First-principles data

According to GGA-PBEsol, diyttrium tricarbide in I-43d, cubic (+2.25% biaxial strain in the (001) plane) has a calculated bandgap energy of 0.0 eV. As measured, unstrained Y2C3 (I-43d) has a band gap of 0 eV (a metal, no gap).
At the GGA-PBE level, AlSc6GaN8 in Pmm2, orthorhombic shows a calculated bandgap energy of 0.5 eV.
At the r²SCAN level, Mo2NbTaP4 in Amm2, orthorhombic shows a calculated bandgap energy of 0.0 eV.
According to GGA-PBEsol, BiFeCaSrO6 in F-43m, cubic (on the lattice of BaCaFeBiO6) has a calculated bandgap energy of 0.0 eV.
According to rev-vdW-DF2, Pb2BaC2O6F2 in R-3m, rhombohedral (-0.75% biaxial strain in the (10-10) plane) has a calculated bandgap energy of 4.1 eV.
According to HSE06, hafnium zirconate in Pc, monoclinic (-1.5% biaxial strain in the (001) plane, other dimensions held) has a calculated bandgap energy of 5.8 eV.
According to HSE06, Hf2ZrTiO8 in P2/m (+1% uniaxial strain along [001]) has a calculated bandgap energy of 3.9 eV.
At the WC level, AlIn2AsSb2 in P3m1, trigonal shows a calculated bandgap energy of 0.0 eV.
At the LAK level, Ir2Pb2O5 in P4/mmm, tetragonal shows a calculated bandgap energy of 0.0 eV.
According to GGA-PBE, InScN2 in P4/mmm, tetragonal (-0.5% uniaxial strain along [100]) has a calculated bandgap energy of 0.6 eV.
At the r²SCAN level, ZnPbF4 in Cmc21, orthorhombic shows a calculated bandgap energy of 5.0 eV.
At the HSE06+D3(BJ) level, HgCd4S5 in Imm2, orthorhombic (+3% biaxial strain in the (001) plane, other dimensions held) shows a calculated bandgap energy of 1.6 eV.
At the GGA-PBEsol level, Sn3HfS8 in R-3m, rhombohedral shows a calculated bandgap energy of 0.6 eV.
According to GGA-PBEsol, CoNiSi4 in C2/m (-0.75% biaxial strain in the (001) plane) has a calculated bandgap energy of 0.0 eV.
According to GGA-PBEsol, NiCo2Fe3 in P2/m, monoclinic (+2% biaxial strain in the (100) plane) has a calculated bandgap energy of 0.0 eV.
At the HSE06@PBE level, Zn2CaP2 in P-3m1, trigonal (-0.75% biaxial strain in the (11-20) plane) shows a calculated bandgap energy of 1.4 eV.